r2SCAN gives Cr8Ru [I4/mmm, no. 139] (+1.5% biaxial strain parallel to (001)) a calculated band gap of 0.00 eV.
r2SCAN+rVV10 predicts that GeTeS4 [P2/m, no. 10] (lattice parameters set to SnTeS4 values) (remark: doubtful: the gap is so narrow that the bands may be crossed or inverted) has a calculated band gap of 0.13 eV.
HSE06 gives CrIn2Se2S2 [Imma, no. 74] (in the ferromagnetic phase) a calculated band gap of 0.00 eV.
HSE06 gives Y2MnZrS6 [R3] (+1.6% biaxial strain in the (10-10) plane, other dimensions held) a calculated band gap of 2.65 eV.
TM predicts that Hg2Zn3Se3Te2 [Cm, no. 8] has a calculated band gap of 0.19 eV.
r2SCAN predicts that InTaO4 [C2, no. 5] has a calculated band gap of 3.88 eV.
MGGAC gives Sn2Se3 [C2/c, no. 15] a calculated band gap of 0.43 eV.
HSE06 gives Ca2MgMoO6 [C2/m] a calculated band gap of 3.74 eV.
HSE06 gives Sn2Ta2O7 [C2/m] a calculated band gap of 2.64 eV.
HSE06 gives Cu3Te6BrCl2 [P1, no. 1] (lattice parameters set to Au3Te6BrCl2 values) a calculated band gap of 0.00 eV.
HSE06 predicts that Ba2ZrO2Se2 [I4/mmm] has a calculated band gap of 2.59 eV.
LDA gives AgCuAl2S4 [I-42m, no. 121] (at a pressure of 15 GPa) a calculated band gap of 1.85 eV.
r2SCAN gives MgAl2N [P6_3/mmc, no. 194] a calculated band gap of 0.00 eV.
PBEsol+SOC predicts that L21 PrAg2In (remark: not the ground state) has a calculated band gap of 0.00 eV. Measurements on it find a band gap of 0 eV (a metal, no gap).
HSE06 gives Co8Ru [I4/mmm, no. 139] a calculated band gap of 0.00 eV.
LDA predicts that CdI2-type SiS2 [P-3m1] (+2.25% shear strain between [0001] and [1-100]) has a calculated band gap of 1.16 eV.